DFT results

Compound	Symmetry	System	Functional	Result	experimental value
B20 NiSi	P213	-	DFT (LDA)	density of states within about 0.2 eV of the Fermi level 0.327 states/eV per atom	-
CoNi₄Si₁₀	R3̄m, no. 166	-2.4% biaxial strain in the (0001) plane	DFT (LDA)	lattice constant a 3.682 Å; lattice constant c 47.03 Å; density 5.185 g/cm³; mean distance to the nearest neighbour 2.268 Å; shortest distance from Ni to its first shell of neighbours 2.265 Å; longest distance from Ni to its first shell of neighbours 2.370 Å	-
NaLiHfMoO₆	R3, no. 146	-	DFT-PBEsol	static dielectric constant 42	-
Te	Pm3̄m, no. 221	at 4 GPa	DFT-HSE06	theoretical band gap 0.0 eV	Te (P3121) at ambient pressure: band gap = 0.33 eV
KNbO3	Pm-3m	+1.5% shear strain between [001] and [110]	GW (G₀W₀@PBE)	theoretical smallest direct gap 3.145 eV	-
Ba₃Hf₂SnO₉	P4/mmm, no. 123	-	DFT-HSE06	theoretical smallest direct gap 4.082 eV	-
AuCuSn₂	P3̄m1, no. 164	-3.6% uniaxial strain along [0001], other dimensions held	PET-OMAD-S (machine-learned potential)	energy relative to the unstrained cell 13.87 meV/atom; uniaxial stress, positive in tension -6.677 GPa	-
W₂SeO₉	P4/mmm, no. 123	-	DFT-r2SCAN	theoretical band gap 0.0 eV	-